CuNbF8 (copper niobium fluoride) (P-1) by r2SCAN+rVV10 → bulk modulus 24 GPa
potassium metavanadate (Pbcn) by r2SCAN → bulk modulus 29 GPa; vs lab value: KVO3 (Pbcm): bulk modulus = 84.7 GPa (single crystal, isothermal, linear P-V fit, single-crystal XRD)
RuB (P-6m2) by r2SCAN → bulk modulus 326 GPa; vs lab value: bulk modulus = 261 GPa (powder)
K3NiO2 (P41212) by r2SCAN → bulk modulus 27 GPa
Zr3O (zirconium oxide) (P321) by PBEsol → bulk modulus 140 GPa
Ti6Nb21C26 (Fm-3m) by r2SCAN → bulk modulus 287 GPa
Pt2GaGeSe8 (C2/m) by r2SCAN+D4 → bulk modulus 54 GPa
silver telluride (Fd-3m) by r2SCAN+rVV10 → bulk modulus 57 GPa; vs lab value: Ag2Te (monoclinic beta-Ag2Te, P21/c): bulk modulus = 66.48 GPa (powder, 300 K, high-pressure XRD)